First-principles data

DFT-HSE06 gives K₃BP₂ (C2/c, #15) a formation enthalpy of -0.44 eV per atom.
DD-r²SCANH with spin-orbit coupling predicts that Rb2PbF6 (Cmcm) has a calculated band-gap energy of 7.24 eV.
DFT-HSE06 predicts that MgBe₂As₂ (P3̄m1, #164) has a calculated smallest direct band-gap energy E_g,dir of 3.15 eV.
As measured, Bi2O3 (phase not stated) has a band gap of 2.8 eV (n-type). DFT-HSE06 predicts that Bi₂O₃ (Pnma, #62) has a calculated band-gap energy of 3.06 eV.
DFT-HSE06 gives BaHfSiO5 (C2/c) a calculated smallest direct band-gap energy E_g,dir of 6.16 eV.
r²SCAN+rVV10 predicts that LiCoF4 (P21/c) has a formation enthalpy of -2.55 eV per atom.
DFT-r2SCAN gives Ga₃Te₂Se (C2/m, #12) a net spin moment of 0.00 μ_B/atom.
DFT-PBE predicts that Mg2ZnAs2 (Cmc21) has a ρ of 4.32 g/cm3, an energy above the convex hull of competing phases of 38 meV/atom and an E_coh of 2.45 eV per atom.
Measurements on Th3As4 (I-43d) find a band gap of 0.39 eV (experimental value quoted from Schoenes et al.). HSE06 with spin-orbit coupling predicts that Th3P4-type Th₃As₄ has a calculated band-gap energy of 0.45 eV.
DFT-r2SCAN gives Li₂Pd (P6₃/mmc, #194) a ρ of 4.81 g/cm3, an E_coh of 2.69 eV per atom and a DOS at the Fermi level of 0.22 per eV per atom.
HSE06+D3 gives YI₃ (P6₃/mmc, #194) a calculated band-gap energy of 2.40 eV.
DFT-r2SCAN gives Mn₄Ni₃Cu₃Si₂ (P6̄m2, #187) a formation enthalpy of -0.31 eV per atom.
r²SCAN+rVV10 gives Cs₈Co₂S₅I₃ (Cm, #8) a net spin moment of 0.06 μ_B/atom.
r²SCAN+rVV10 gives Li₅Tl₃Br₁₂ (P1̄, #2) a calculated band-gap energy of 1.94 eV.
DFT-r2SCAN predicts that MgIO₄(IO₃) (C2, #5) has an atomic volume of 13.9 A^3/atom.
When RbFeO2 (Pbca) is measured, the volume is 16.86 Å³/atom (298 K, diffraction). DFT-r2SCAN predicts that RbFeO2 (P41212) has an atomic volume of 17.1 A^3/atom.
DFT-HSE06 gives AgAs₂O₆ (C2/m, #12) a calculated band-gap energy of 2.07 eV.
DFT-HSE06 gives Ca₂NI (R3̄m, #166) a calculated smallest direct band-gap energy E_g,dir of 3.45 eV.
r²SCAN+U gives KNiF₂ (P4/mmm, #123) a calculated band-gap energy of 1.55 eV.
DFT-PBE predicts that Lu₂Ni₃B₆ (Cmmm, #65) has a formation enthalpy of -0.58 eV per atom.
DD-r²SCANH with spin-orbit coupling predicts that Li2CdAl2Te5 (C2) has a calculated band-gap energy of 3.28 eV.
r²SCAN+U predicts that LiFe₃O₅ (C2/m, #12) has a calculated band-gap energy of 1.76 eV.
DFT-r2SCAN predicts that Sr₂HfTiO₆ (P4cc, #103) has a ρ of 6.41 g/cm3, an energy above the convex hull of competing phases of 18 meV/atom and an E_coh of 6.70 eV per atom.
DFT-HSE06 predicts that Rb₃ZnP₂H (Cm, #8) has a calculated band-gap energy of 1.66 eV.